Computed values

Ni2PdPtSi2 in P21/m, no. 11 (2 + 2 superlattice) was studied in r2SCAN meta-GGA, where its average volume per atom equals 12.6 Å³/atom.
FeCoPd3 in R3m, no. 160 was studied in SevenNet-l3i5 (machine-learned potential), where its single-crystal elastic constant C44 equals 55.66 GPa, its frequency of the highest optical mode at Γ in the computed cell equals 433.8 cm^-1, its ν_VRH equals 0.312, its longitudinal sound velocity vl (polycrystalline) equals 5.010 km/s, its isotropic aggregate VS equals 2.618 km/s and its Debye temperature from elastic constants equals 360.4 K.
Within GGA-PBEsol, YPtGe2 in Cmcm, no. 63 is found to have a near-Fermi-level density of states (DOS, window half-width ≈ 0.4 eV) of 0.335 states/eV per atom.
Within rMS-RPBEl, CaYSeS in P4mm (4 + 4 superlattice) (remark: doubtful: it includes the strain energy of another functional's geometry) is found to have a ΔEf of -1.92 eV per atom.
Cd2HfAlPd4 in P4/nmm, no. 129 (2 + 2 superlattice) was studied in PET-MAD-S 1.6 (machine-learned potential), where its bulk modulus equals 133 GPa.
Within EV93, Ba2Cu2BiAs in P-6m2, no. 187 (1 + 1 superlattice) is found to have a near-Fermi-level density of states (DOS, window half-width ≈ 0.4 eV) of 0.252 states/eV per atom.
In experiments on ZnMoO4 (P2/c), the band gap is 3.17 eV (powder, diffuse reflectance). wolframite-type zinc molybdate was studied in DFT-LDA, where its calculated band gap equals 2.09 eV.
A sheet of SnAt2 (two layers, parallel, At over At) was studied in rVV10, where its calculated Eg (direct) equals 1.555 eV.
Sr2Pt6BC in P4mm (2 + 2 superlattice) was studied in vdW-DF3-opt1 (remark: doubtful: it includes the strain energy of another functional's geometry), where its ΔEf equals -0.45 eV per atom.
Within GFN1-xTB (tight binding), ordered TiSe0.5S0.5 in P-6m2, no. 187 (2 + 2 superlattice) is found to have a near-Fermi-level density of states (DOS, window half-width ≈ 0.4 eV) of 3.164 states/eV per atom.
Within GGA-PBEsol, Mn4Fe2AlGa in Pmmm, no. 47 (2 + 2 superlattice) is found to have an average distance d_avg from Al to the 12 nearest atoms of 2.562 angstrom.
Hf4Cr2ZnCd in Pmmm, no. 47 (2 + 2 superlattice) was studied in GGA-PBEsol, where its average volume per atom equals 17.5 Å³/atom.
In4SbAs2P in Cm, no. 8 (1 + 1 superlattice) was studied in r2SCAN meta-GGA, where its average volume per atom equals 29.4 Å³/atom.
A sheet of GaAlSeS (two layers, parallel, Se over S) was studied in rVV10 (remark: doubtful), where its E_vac − E_CBM equals 3.57 eV.
Within GGA-PBEsol, Mg2Zn2SSe3 in Fmm2 (3 + 3 superlattice) is found to have a CBM effective mass of 0.16 mₑ.
Within DFT-LDA, a sheet of HfSSe (two layers, turned 180°, Se over S) (remark: doubtful) is found to have an ionization potential of 5.69 eV.